Simulation summary

| crystal | symmetry | theory | remark | result | expt. |
|---|---|---|---|---|---|
| YAgS2 | P3m1 | HSE06 | - | calculated smallest direct band-gap energy E_g,dir 3.28 eV; calculated electronic band gap E_g with SOC included 3.13 eV | - |
| PdSnS (palladium tin sulfide) | P213 | HSE06 | - | calculated smallest direct band-gap energy E_g,dir 0.70 eV | - |
| CaIn2O4 (calcium indium oxide) | Fd-3m | HSE06 | - | calculated smallest direct band-gap energy E_g,dir 3.56 eV | CaIn2O4 (orthorhombic, Pnma): band gap = 3.88 eV (powder, diffuse reflectance) |
| MgNaScSe2Te | R-3m | HSE06 | - | calculated smallest direct band-gap energy E_g,dir 1.69 eV | - |
| Hg3UO6 (mercury uranium oxide) | R-3 | HSE06 | - | calculated smallest direct band-gap energy E_g,dir 3.50 eV; calculated electronic band gap E_g with SOC included 3.17 eV | - |
| B4N2O3 | P1 | HSE06 | - | calculated smallest direct band-gap energy E_g,dir 6.26 eV | - |
| NdLuF6 | P321 | HSE06 | 4f levels left out | calculated smallest direct band-gap energy E_g,dir 10.01 eV; calculated electronic band gap E_g with SOC included 9.66 eV | - |
| B2S3 | Cc | HSE06 | - | calculated smallest direct band-gap energy E_g,dir 3.32 eV | - |
| gamma-Ca3O8P2 | - | HSE06 | - | calculated smallest direct band-gap energy E_g,dir 7.48 eV | - |
| TlGdTi2O6 (thallium gadolinium titanium oxide) | Pmc21 | HSE06 | - | calculated smallest direct band-gap energy E_g,dir 2.58 eV; calculated electronic band gap E_g with SOC included 2.15 eV | - |
| Tl2CdSnS4 (thallium cadmium tin sulfide) | I-42m | HSE06 | - | calculated smallest direct band-gap energy E_g,dir 1.54 eV; calculated electronic band gap E_g with SOC included 1.32 eV | - |
| Mg2HgTe3 (magnesium mercury telluride) | P3m1 | HSE06 | - | calculated smallest direct band-gap energy E_g,dir 1.37 eV; calculated electronic band gap E_g with SOC included 1.07 eV | - |
| Ge4Se | Immm | HSE06 | - | calculated smallest direct band-gap energy E_g,dir 0.37 eV; ρ 4.85 g/cm^3; energy relative to competing phases 29 meV per atom | - |
| AsCoTe | Pbca | HSE06 | - | calculated smallest direct band-gap energy E_g,dir 0.64 eV | - |
| Pb3Hf2S7 (lead hafnium sulfide) | Cmc21 | r2SCAN+rVV10 | - | calculated smallest direct band-gap energy E_g,dir 1.67 eV | - |
| Ag2AlBSe4 | I-4 | HSE06 | - | calculated smallest direct band-gap energy E_g,dir 2.42 eV | - |